| Crystal | Space group | Case | Functional | Remark | Result | experimental value |
|---|---|---|---|---|---|---|
| alpha-PbO2-type GeO2 | Pbcn | - | r²SCANh | without LO-TO splitting | ω_max(Γ) 842 cm⁻¹ | GeO2 (rutile-type, P42/mnm): highest zone-centre phonon = 873 cm⁻¹ (300 K, micro-Raman spectroscopy) |
| ordered Mg0.75Hg0.25Te | #215 | - | r²SCAN0 | without LO-TO splitting | ω_max(Γ) 272 cm⁻¹ | - |
| monoclinic Li2SnO3 | C2/c | - | HSE06, with r²SCAN's spin-orbit correction | - | computed bandgap of the photodiode absorber 5.10 eV | - |
| Hg2 Si1 Te4 | #82 | - | r²SCAN+rVV10 | - | net magnetization 0.0 μ_B/atom | - |
| LiH2PO3 (lithium dihydrogen phosphite) | #33 | - | r2SCAN | - | mass density 2.03 g/cc; energy above the convex hull of competing phases 2 meV/atom; cohesion energy 4.36 eV atom⁻¹ | density = 2.02 g/cm³ (single crystal) |
| La1 Li1 Se2 | #166 | - | r2SCAN | - | mass density 4.83 g/cc; energy above the convex hull of competing phases 32 meV/atom; cohesion energy 4.61 eV atom⁻¹ | - |
| Ba1 Cu2 Ge1 S4 | #152 | - | r²SCAN+rVV10 | - | net magnetization 0.0 μ_B/atom | - |
| B2 Be1 Ni5 | #140 | - | r2SCAN | - | bulk modulus 230 GPa | - |
| Tl4As2O7 | C2/c | - | Meep, on r²SCAN+rVV10 with the gap of HSE06 | - | metalens zone efficiency at 633 nm 40.5 % | - |
| C1 Ti1 V2 | #129 | - | r2SCAN | - | current spin polarization (I_maj − I_min)/(I_maj + I_min) 0.00 %; minimum plasma frequency over all directions 2.04 eV; largest principal plasma frequency 3.17 eV; ρλ figure of merit 15.7 10⁻¹⁶ Ω m²; minimum ρλ over the transport axes 12.7 10⁻¹⁶ Ω m²; ρλ along the worst axis 29.1 10⁻¹⁶ Ω m² | - |
| MgZrO3 | R3c | - | phonons at Γ and the response to a field (r²SCAN) | - | static dielectric constant used in AMSET 18.3; effective polar optical phonon energy 82 meV | - |
| Pt6B | C2/c | - | r2SCAN | - | shear modulus G 17 GPa; tensile modulus 49 GPa | - |
| Pd3 Te1 | #82 | - | r²SCAN, for the best-conducting or the mean polarisation | above a zero of ε1 at 0.21 eV that is too damped to count | energy of the first plasmon for the polarisation of highest conductivity or averaged over polarisations 16.59 eV | - |
| Nd2Ga2Se | R-3m | - | Boltzmann equation in r²SCAN | without scattering by electrons; metallic, and in good metals electrons carry most of the heat; the lattice part leaves out scattering by electrons, so may be too high | κ_ph anisotropy (most conductive over least conductive direction) at room temperature in r2SCAN 1.49; minimum over directions of the r2SCAN lattice thermal conductivity (LTC) at room temperature 7.54 W/m·K; mean κ_lat at room temperature obtained by solving the phonon Boltzmann equation with r2SCAN force constants 9.99 W/m·K | - |
| Ni3RhZn4 | Pmmm | - | anisotropic Eliashberg theory in r²SCAN | - | anisotropic Eliashberg T_c (r2SCAN, with any spin-orbit correction) 0.0 K | - |
| chalcopyrite BeSiAs2 | #122 | - | strained cells' stresses (r²SCAN+rVV10) | - | longitudinal (P-wave) modulus fed into AMSET 171 GPa | - |
| Al1 Cu1 Mg2 Se4 | #82 | carriers: holes | full matrix elements in PBEsol, on HSE06's bands | - | mobility of holes computed using the full matrix elements 29 cm²/Vs | - |
| Co1 Fe4 | #139 | - | r2SCAN | - | V/N 12 A^3/atom | - |
| Bi12 O20 Sc1 | #197 | - | r²SCAN, for the best-conducting or the mean polarisation | - | energy of the first plasmon for the polarisation of highest conductivity or averaged over polarisations 0.50 eV | - |
| N2 Ti3(01-12) slab | #167 | - | r2SCAN | - | WF 3.1 eV | - |
| Co6 Ge6 Li1 | #191 | - | r²SCAN+DMFT at 600 K with a fixed double counting, paramagnetic, with an assumed rate for phonons | with mostly assumed scattering | dc resistivity ρ at T = 600 K (DMFT) 40 uOhm cm; DMFT Seebeck coefficient at 600 K -38.8 μV K⁻¹ | - |
| Sc3 Se2 Si1 | #15 | - | r²SCAN+rVV10 | - | formation energy from the elements -1.6 eV atom⁻¹ | - |
| olivine-type Ca2SnS4 | - | - | r2SCAN | - | κ_L along a at room temperature (BTE, r2SCAN) 2.53 W/m·K; b-axis κ_l at room temperature obtained by solving the BTE with the r²SCAN functional 3.69 W/m·K; lattice thermal conductivity along the c axis at room temperature (BTE, r2SCAN) 4.18 W/m·K; mean free path above which phonons carry half of the heat at room temperature (Boltzmann transport, r²SCAN) 62.7 nm; average lattice thermal conductivity κ_L at room temperature without isotope scattering (Boltzmann transport equation, r2SCAN) 3.52 W/m·K; four-phonon scattering fraction for heat-carrying modes at room temperature from the Boltzmann transport equation with r2SCAN 6.8 % | - |
| As1 Au1 Na2 | #63 | - | perturbation theory (r²SCAN) | - | ε_∞ (AMSET input) 12.3 | - |
| ordered Hf0.25Zr0.75N | #164 | - | r²SCAN, Reuss's bound at 300 K | - | r2SCAN-calculated K_Reuss at room temperature 251.6 GPa | - |
| La2S3 | Pnma | - | r²SCAN+rVV10 | - | shear modulus G 37 GPa; tensile modulus 95 GPa | - |
| Bi2 Mg1 O6 Sn1 | #146 | - | r²SCANh | - | computed minimum direct energy gap 4.51 eV; computed band-gap energy (incl. SOC) 3.84 eV; mass density 8.21 g/cc; energy above the convex hull of competing phases 36 meV/atom | - |
| Cu3 Rb1 Se2 | #164 | temperature: 600, bands: hse06, doping: 19 | Boltzmann transport at a constant relaxation time (r²SCAN's bands fitted to HSE06's, with spin-orbit coupling) | - | CRTA Seebeck coefficient α at n_h = 10¹⁹ cm⁻³ and T = 600 K 420 μV K⁻¹; conductivity mass of holes (p = 10¹⁹ cm⁻³, T = 600 K) 1.09 m_e; complexity factor at 600 K under 10¹⁹ cm⁻³ hole doping 1.3; p-type PF_max (600 K, τ = 10 fs) 21.1 μW/(cm K²); p-type PF_max (best axis, 600 K, τ = 10 fs) 31.2 μW/(cm K²); thermoelectric power factor (PF) anisotropy ratio, best/worst axis, with hole doping optimised for the best axis (T = 600 K) 16.0 | - |
| Cd2Sn2As3P | C2 | (100) surface | r2SCAN | - | γ_surf 0.6 J/m2 | - |
| Bi1 Fe1 O15 Pb4 Ti4 | #35 | - | r²SCAN+U | - | net magnetization 0.0 μ_B/atom | - |
| CaZnSeS | P3m1 | - | r2SCAN | - | shear modulus G 6 GPa; tensile modulus 17 GPa | - |
| Mg3ZnO4 | Cm | - | r²SCAN+rVV10 | - | hydrostatic charge constant (d_h) 5.0 pC/N; largest shear piezoelectric strain constant 30.9 pC/N; max. thickness-shear k² 34.0 % | - |